Calculations on ordered AlSb0.5As0.5 (#115) with an optimally tuned hybrid (PBE-based, with a spin-orbit correction) yield a computed direct–fundamental bandgap difference (optimally tuned hybrid functional) of 0.00 eV.

Calculations on the hcp xenon(11-21) surface (#194) with r²SCAN+rVV10 yield a γ_surf of 0.07 J/m^2.

With r²SCAN, we obtain for Ga2 K1 Mo6 N9 (#174) a density of states at the Fermi energy of 0.11 per eV per atom.

When Al2 Ga1 N3 (alloy, P63mc) is measured, the band gap is 4.87 eV (film, optical transmittance and reflectance). Calculations on Al2 Ga1 N3 (#36) with HSE yield a computed smallest direct band-gap energy Eg,dir of 4.82 eV.

Calculations on Zr4N5Te (P-3m1) with GGA-PBEsol yield a shear elastic modulus of 32 GPa and an elastic modulus of 89 GPa.

With HSE, we obtain for Be1 O2 Zn1 (#33) a computed smallest direct band-gap energy Eg,dir of 4.78 eV, a density ρ of 4.90 g/cm3 and an energy above the convex hull of competing phases of 35 meV per atom.

Calculations on Fe2 Mn1 Sn3 (#65) with r²SCAN yield a net magnetization of 0.79 T and an E(lowest non-FM order) − E(FM) of 9.1 meV per magnetic atom.

With r²SCAN+rVV10, we obtain for BaCdTe2 (I4/mcm) a density ρ of 6.34 g/cm3, an energy above the convex hull of competing phases of 26 meV per atom and an energy of cohesion of 3.44 eV atom⁻¹.

With r²SCAN, we obtain for Mg1 O2 V1 (#10) a V/N of 9.6 Å3/atom.

Calculations on La3 Sb1 Te2 (#164) with r²SCAN+rVV10 yield a formation energy per atom of -1.76 eV atom⁻¹.

With r²SCAN, we obtain for Ag1 Nb1 O4 (#2) a density ρ of 5.79 g/cm3, an energy above the convex hull of competing phases of 125 meV per atom and an energy of cohesion of 5.07 eV atom⁻¹.

With r²SCAN+D4, we obtain for As1 O1 S1 Sb1 Se1 (#14) a V/N of 23.6 Å3/atom.

Calculations on Br1 Cl1 Cs2 F4 Te1 (#2) with r²SCAN yield a computed E_gap of 4.05 eV.

With r²SCAN, we obtain for Ge3 O8 Zn2 (#15) a magnetic moment per atom of 0.00 Bohr magnetons per atom.

With HSEsol, we obtain for Cs1 Pr1 S2 (#194) a formation energy per atom of -2.03 eV atom⁻¹.

With r²SCAN+U, we obtain for ordered Sr0.25Ca0.75Mn2O4 (#31) a magnetic moment per atom of 0.00 Bohr magnetons per atom.